First-principles data

Ba4TeSI2 [Cmmm] by MACE-MPA-0 (machine-learned potential) -> relative energy vs. P2/m ordering 62.52 meV/atom
NaLiV2S4 [P-3m1] by r2SCAN+D3(BJ) -> wavenumber of the lowest-lying optical phonon at the Brillouin zone centre (negative if imaginary) 72.94 cm-1
wurtzite ZnSe by PET-MAD-S 1.6+D3(BJ) (machine-learned potential) -> atomic volume 22.4 Å³/atom [measured: volume 22.39 Å³/atom (diffraction)]
RbTlF2 [Amm2] by HSE06 -> E_f -2.21 eV per atom
In4NP2Sb [Pmm2] by PET-MAD-S 1.6 (machine-learned potential) -> E_f -0.12 eV per atom
Nb2W3Mo4 [P-3m1] by MACE-MPA-0 (machine-learned potential) -> G_Hill 126.0 GPa, Hill-averaged Young's modulus 334.7 GPa, C11 484.1 GPa, C12 231.3 GPa, C13 259.4 GPa, C33 448.4 GPa
W2Rh2CoAl5 [P1], ordered Cm structure by PBEsol -> atomic volume 13.7 Å³/atom
PdAg [P21/m], on the lattice of AuAg by HISS -> N(E) within ~0.2 eV of E_F 0.205 states/eV per atom, ⟨v_F⟩ 9.403 10⁵ m/s
Mg6TiO8 [Fm-3m] by PBEsol (remark: doubtful) -> electron effective mass m* 2.73 m_0
WO3 [P4/nmm], shear strain of +4.5% between the [100] and [001] directions by r2SCAN50 -> calculated smallest valence-to-conduction band gap at the same k-point 4.726 eV [measured: unstrained WO3 (P21/c): smallest direct gap 3.5 eV (direct optical gap, photoelectrochemical)]
RhPd [I4_1/amd], +2% strain applied along the [001] axis by PBEsol+DMFT -> largest long-lived d-shell local moment in the paramagnetic state 0.268 Bohr magnetons, largest unscreened (instantaneous) d-shell local moment 1.318 Bohr magnetons, mass enhancement factor 1.303
orthorhombic MgSiN2 [Pna2_1] by PBEsol -> calculated smallest valence-to-conduction band gap at the same k-point 4.484 eV [measured: MgSiN2 (Pna21): smallest direct gap 6.35 eV (film, optical transmittance)]
SrCa3SiGe [Pmc2_1] by PBEsol -> atomic volume 28.2 Å³/atom
CsMoSO6 [P312] by PBEsol -> N(E) within ~0.2 eV of E_F 0.255 states/eV per atom, spin polarisation in the vicinity of the Fermi level 11.75 %, maximum local spin moment 0.155 Bohr magnetons
FeCo2Ni [P4/mmm] by PBEsol -> μ_orb of the most magnetic element 0.045 Bohr magnetons
Mg5HgS4Te2 [P3m1] by PBEsol -> calculated band-gap energy 0.43 eV
Co2Ir2NiAg [Amm2] by BEEF-vdW -> N(E) within ~0.2 eV of E_F 1.341 states/eV per atom, spin polarisation in the vicinity of the Fermi level -20.91 %, maximum local spin moment 1.658 Bohr magnetons
Ca2Ni6SnC [R-3m], (0001) in-plane biaxial strain of -2.4% by PBEsol -> strain energy per atom 9.985 meV/atom, avg. in-plane stress (+ = tension) -4.725 GPa
RhPt6Ag3 [P3m1] by MACE-MPA-0 (machine-learned potential) -> G_Hill 44.85 GPa, Hill-averaged Young's modulus 124.0 GPa, C11 283.5 GPa, C12 155.8 GPa, C13 115.1 GPa, C33 252.7 GPa
monoclinic Ag2CO3 by LAK (remark: doubtful) -> hole conductivity effective mass (directional harmonic mean) 1.276 m_0
Lu2S3 [R-3m], (0001) in-plane biaxial strain of +1% by r2SCAN+D3(BJ) -> electron effective mass m* 0.60 m_0
Ta5MoSi2 [P-4m2] by r²SCAN -> R(589 nm) 55.31 %, RI at 589 nm 3.823, extinction coefficient at 589 nm 3.310, RI at 193 nm 1.907, extinction coefficient at 193 nm 2.618
Ti6Al2O [P-3m1] by HSE12s -> calculated band-gap energy 0.00 eV
CrCo2 [Cm] by PBEsol+DMFT -> largest long-lived d-shell local moment in the paramagnetic state 0.297 Bohr magnetons, largest unscreened (instantaneous) d-shell local moment 2.043 Bohr magnetons, mass enhancement factor 1.520
FeNi3 [P4/mmm], in the FePt3 lattice by PBEsol+DMFT -> largest long-lived d-shell local moment in the paramagnetic state 2.879 Bohr magnetons, largest unscreened (instantaneous) d-shell local moment 2.985 Bohr magnetons
Zr2Sn2S5Se3 [P3m1], under 8 GPa pressure by PET-MAD-S 1.6+D3(BJ) (machine-learned potential) -> atomic volume 20.6 Å³/atom
NaCl [R3m], (11-20) in-plane biaxial strain of -1.5% by PBEsol -> electron effective mass m* 0.47 m_0
Y3PSb2 [P-3m1], +1.5% (0001) biaxial strain, out-of-plane dimension fixed by HSE06 -> N(E) within ~0.2 eV of E_F 0.099 states/eV per atom, strain energy per atom 5.667 meV/atom, avg. in-plane stress (+ = tension) 2.213 GPa
Sr4PBiS [I4mm] by vdW-DF-cx -> atomic volume 34.5 Å³/atom
CaCoRuGe2 [C2] by rev-vdW-DF2 (remark: doubtful: it includes the strain energy of another functional's geometry) -> relative energy vs. I-4m2 ordering -4.502 meV/atom
Bi2PS [R-3m] by LDA -> ⟨v_F⟩ 8.666 10⁵ m/s
Ti3Ni5Al4 [Pmm2] by PBEsol -> N(E) within ~0.4 eV of E_F 0.784 states/eV per atom